First-principles data

CsLiSnBr4Cl2 (C2, #5), (001)-plane biaxial strain: -3%; r2SCAN meta-GGA; theoretical bandgap: 2.67 eV
Mg2SiO4 (Fd-3m, #227), (001)-plane biaxial strain: -2.4%; r2SCAN meta-GGA (remark: without LO-TO splitting); highest optical phonon frequency at Γ: 863 cm-1; vs lab value: unstrained Mg2SiO4 (Fd-3m): highest zone-centre phonon = 834 cm⁻¹ (Raman)
LiCdPTe4 (I-4, #82); DFT (PBEsol) (remark: doubtful); mean high-frequency relative permittivity: 8.976; isotropically averaged refractive index n(λ → ∞): 2.996
Mn5Pt (Cmmm, #65); DFT (PBEsol) (remark: doubtful); bulk elastic modulus: 184 GPa